Simulation summary

the (110) Pb4 S1 Se2 Te1 surface in P4mm (12.3 Å thick layer) was studied in PBE, where its EA equals 3.7 eV.

Within PBE, a (1 1 0) slab of rock-salt lead(II) selenide (slab thickness = 4.4 Å) is found to have an EA of 3.3 eV. In experiments on PbSe (Fm-3m), the electron affinity is 4.2 eV.

A (1 0 0) slab of monoclinic gallia (slab thickness = 11.9 Å) was studied in LDA, where its EA equals 5.2 eV. Experiment gives the (100) surface of Ga2O3 (C2/m) an electron affinity of 4 eV (single crystal, (100) face, photoemission spectroscopy).

A (11$\bar{2}$0) slab of InGaPSb in P3m1 (slab thickness = 8.4 Å) was studied in HSE06, where its EA equals 3.6 eV.

A (11$\bar{2}$0) slab of CdZn$_4$Se$_3$Te$_2$ in R3m (slab thickness = 6.2 Å) was studied in optB88-vdW, where its EA equals 3.6 eV.

Within LDA, a (0 1 0) slab of Mg$_2$CdHg$_2$S$_2$Te$_3$ in Cm (slab thickness = 4.4 Å) is found to have an EA of 3.9 eV.

A (0 1 0) slab of fergusonite lanthanum orthoniobate (slab thickness = 11.4 Å) was studied in PBEsol, where its EA equals 3.2 eV.

The (010) surface of TiGeO4 in Cmmm (16.3 Å film) was studied in PBE, where its EA equals 6.5 eV.

Within LDA, a freestanding sheet of ordered W$_{0.5}$Mo$_{0.5}$S$_2$ in Cm (2 monolayers) (remark: doubtful) is found to have an EA of 4.5 eV.

Within PBE+D3(BJ), a freestanding sheet of BiSbBr$_6$ in C2 (1-layer slab) is found to have an EA of 4.2 eV.

A (1 0 0) slab of TiWO$_5$ in Pmn2$_1$ (slab thickness = 7.6 Å) was studied in r²SCAN, where its EA equals 4.7 eV.

A (11$\bar{2}$0) slab of BaSrCuO$_2$Br in R3m (slab thickness = 8.2 Å) was studied in HSE06, where its EA equals 1.3 eV.

Within PBE+D3, a (11$\bar{2}$0) slab of HgCdSeTe in R3m (slab thickness = 9.1 Å) is found to have an EA of 4.3 eV.

Within HSE06, a freestanding sheet of Bi$_3$SbTeSe$_5$ is found to have an EA of 4.8 eV.

Within LDA, a (1 0 0) slab of CdHgZnTe$_3$ in Imm2 (slab thickness = 4.5 Å) is found to have an EA of 3.6 eV.

A (0 1 0) slab of BaSrF$_2$I$_2$ in P2$_1$/m (slab thickness = 4.6 Å) was studied in PBE, where its EA equals 1.8 eV.

A (0 1 0) slab of Si$_2$N$_2$O (disilicon dinitride oxide) in Cmc2$_1$ (slab thickness = 11.0 Å) was studied in PBE0@PBE, where its EA equals 2.5 eV.

A neutral Se vacancy (site 1 of 3) in a sheet of Mo4Se7S (36-atom cell) was studied in PBEsol (remark: doubtful), where its EA equals 4.3 eV.

A (11$\bar{2}$0) slab of wurtzite indium(III) antimonide (slab thickness = 9.4 Å) was studied in PBE+D3, where its EA equals 3.7 eV. In experiments on InSb (F-43m), the electron affinity is 4.57 eV.

Within r2SCAN+rVV10, a freestanding sheet of Hf$_3$ZrS$_4$Se$_4$ in P3m1 (2 monolayers) (remark: doubtful) is found to have an EA of 5.1 eV.

Within PBEsol, a (1 1 0) slab of AlSb (aluminium antimonide) in F$\bar{4}$3m (slab thickness = 8.8 Å) is found to have an EA of 4.2 eV. When it is measured, the electron affinity is 3.65 eV (single crystal, (110) face, photoelectric threshold minus gap).

Within r²SCAN, a (11$\bar{2}$0) slab of ordered Sn$_{0.25}$Si$_{0.75}$ in P3m1 (8.0 Å film with H-terminated surfaces) is found to have an EA of 3.1 eV.

A slab cut parallel to the (111) plane of Mg$_2$Sn (dimagnesium stannide) (thickness of about 12 Å, with substitution of the outermost Mg by Ca) was studied in PBE, where its EA equals 1.9 eV.

A (11$\bar{2}$0) slab of CuInSSe in P3m1 (slab thickness = 6.0 Å) was studied in PBEsol, where its EA equals 4.6 eV.

Within LDA, the (11-20) surface of Ga2AlP3 in P3m1 (5.8 Å film) is found to have an EA of 5.2 eV.

A (1 0 0) slab of SnPb$_3$Se$_2$Te$_2$ in C2/m (slab thickness = 14.4 Å) was studied in vdW-DF-C09, where its EA equals 3.5 eV.

Within PBEsol, a (11$\bar{2}$0) slab of In$_2$GaAs$_3$ in P3m1 (slab thickness = 4.2 Å) is found to have an EA of 3.7 eV.

A (1 0 0) slab of orthorhombic zinc germanium dinitride (slab thickness = 5.5 Å) was studied in PBE+D3(BJ), where its EA equals 4.2 eV.

A (11$\bar{2}$0) slab of BaYbPBr in R3m (slab thickness = 4.4 Å) was studied in PBE (remark: 4f levels left out), where its EA equals 2.1 eV.

A (3 1 1) slab of diamond-cubic germanium (3.5 Å film with H-terminated surfaces) was studied in PBE, where its EA equals 3.1 eV.

Within PBEsol, the (110) surface of BeZnO2 in I-42d (7.6 Å film) is found to have an EA of 3.8 eV.

Within SCAN, a (11$\bar{2}$0) slab of InAl$_2$Sb$_3$ in P3m1 (slab thickness = 8.9 Å) is found to have an EA of 4.0 eV.